Sr2Ca2Ru4SiGe3 (space group I4mm) by vdW-DF3-opt2 => E_form -0.5 eV per atom
BeHg3S4 (space group No. 215) by DFT-PBEsol (remark: doubtful) => static dielectric constant κ 18
Zr2CrFe3 (space group No. 166) by DFT (LDA) (remark: not the ground state; doubtful: it relaxed to a cell whose proportions differ from the given one's by over 8%) => volume 13 Å3/atom
Zr2SnS2Se4 (space group No. 156) by MACE-MPA-0+D3(BJ) (machine-learned potential) (remark: without LO-TO splitting) => ω_max(Γ) 310 cm^-1
KTl3Br4 (space group No. 221) by TASK => hole effective mass m_h* harmonically averaged over directions 0.498 m0
LaRuGe (space group No. 129) by DFT-PBEsol => volume 21 Å3/atom
Na2SnZrSeS3 (space group No. 6) by DFT-PBEsol => calculated band gap 0.0 eV
Ru2Ni4Al3Ge3 (space group No. 139) by DFT (LDA) (remark: doubtful: it includes the strain energy of another functional's geometry) => E_form -0.5 eV per atom
C5H3ClN2O2 (space group No. 1), at 6 GPa by SevenNet-0+D3(BJ) (machine-learned potential) => frequency of the lowest Γ-point optical mode (negative values denote imaginary frequencies) 71.15 cm^-1
Y3Zn2Ga (space group P-3m1) by DFT-r2SCAN => product of resistivity and electron mean free path along the c direction 16.91 10⁻¹⁶ Ω m²
PdPbF6 (space group No. 148), +2% biaxial strain in the (0001) plane, other dimensions held by DFT-HSE06 (remark: doubtful: it relaxed to a cell whose proportions differ from the given one's by over 8%) => calculated direct gap E_g,dir 3.549 eV, strain energy per atom 0.419 meV per atom, direction-averaged in-plane stress σ_ip (positive for tension) 0.214 GPa
B3N2P (space group No. 119) by rev-vdW-DF2 (remark: doubtful: it includes the strain energy of another functional's geometry) => E_form -0.6 eV per atom
Rb2SrPb2Se4 (space group C2/m) by DFT-r2SCAN => calculated band gap 1.4 eV
LiScSeTe (space group P3m1) by DFT-PBEsol => static dielectric constant κ 16
CaYAgTe3 (space group No. 63) by DFT-r2SCAN => a-axis length 4.329 Å, b-axis lattice constant 14.50 Å, cell length c 11.43 Å, ρ 5.737 g/cm^3, mean NN distance 2.908 Å, Ag–neighbour distance averaged over the 4 closest atoms 2.785 Å
KCaAs (space group No. 129) by DFT-r2SCAN => frequency of the lowest Γ-point optical mode (negative values denote imaginary frequencies) 49.56 cm^-1
MnHgCl2 (space group No. 12), +0.8% biaxial strain in the (010) plane by PBEsol+DMFT => largest screened d-shell local moment in the paramagnetic phase 4.856 μB, maximum instantaneous local moment of a d shell 4.870 μB
TiAu4Al (space group No. 65) by DFT-PBEsol => elastic-constant Debye temperature T_D 240.3 K
Sr2GeO4 (space group P21/m) by DFT-PBEsol => frequency of the lowest Γ-point optical mode (negative values denote imaginary frequencies) -39.79 cm^-1, average electronic part of the relative permittivity 3.333, direction-averaged n(0) 1.826
KRbTe (space group F-43m) by DFT-PBEsol => bulk elastic modulus 13 GPa
Cd3Hg2Te5 (space group No. 160) by DFT-r2SCAN => a-axis length 4.644 Å, cell length c 56.77 Å, ρ 6.466 g/cm^3, mean NN distance 2.841 Å
PtNiRu2 (space group P4/mmm) by vdW-DF3-opt1 => average DOS within approximately ±0.4 eV of the Fermi level 1.529 states/eV per atom
GaAl3P3As (space group Pmm2) by PET-OMat-S (machine-learned potential) => volume 22 Å3/atom
AgYAl4 (space group No. 71) by SevenNet-l3i5 (machine-learned potential) (remark: doubtful: it relaxed to a cell whose proportions differ from the given one's by over 8%) => E_form -0.3 eV per atom
hexagonal lanthanum oxide, +0.75% uniaxial strain along [1-100] by DFT-PBEsol (remark: without LO-TO splitting) => ω_max(Γ) 438 cm^-1; vs measured: unstrained La2O3 (P-3m1): highest zone-centre phonon = 408 cm⁻¹ (single crystal, Raman spectroscopy)
Sc2ZnGeN4 (space group I-4) by MACE-MPA-0 (machine-learned potential) (remark: without LO-TO splitting) => ω_max(Γ) 632 cm^-1
Cu2TiAs2 (space group P-3m1), on the lattice of Cu2HfAs2 by r2SCAN+D3(BJ)+SOC => calculated band gap 0.0 eV
CaHfN2 (space group No. 122) by MS-B86bl => hole effective mass m_h* harmonically averaged over directions 1.296 m0
Zn3S2Te (space group No. 186) by PET-OMAD-S (machine-learned potential) => E_form -0.6 eV per atom
LaPd2Ga (space group R-3m) by WC => average DOS within approximately ±0.2 eV of the Fermi level 0.538 states/eV per atom, mean Fermi speed 5.443 10⁵ m/s
Sn2GeSi9 (space group No. 156) by r2SCAN-L => average DOS within approximately ±0.4 eV of the Fermi level 0.109 states/eV per atom
GaAl3Sb3As (space group No. 25), -1.5% biaxial strain in the (100) plane by PBE0-1/3 => calculated direct gap E_g,dir 2.277 eV, strain energy per atom 5.238 meV per atom, direction-averaged in-plane stress σ_ip (positive for tension) -2.070 GPa